| crystal | symmetry | system | observed | method | result |
|---|---|---|---|---|---|
| CsHg2AuSi2Te6 | P2/c | (010) slab | - | r²SCAN+rVV10 | surface energy 0.12 J/m² |
| CsTaSe3 | Cmc21 | - | - | r²SCAN | density 5.75 g/cm³; energy above competing phases -40 meV/atom; cohesive energy 4.43 eV/atom |
| Cs2SrSnO4 | I-4 | - | - | HSE | energy of formation -1.84 eV per atom |
| beta-InSe | - | - | band gap 1.34 eV (as the energy of the lowest free exciton, at 17 K, by optical absorption, on a single crystal) | HSE | calculated band gap 1.07 eV |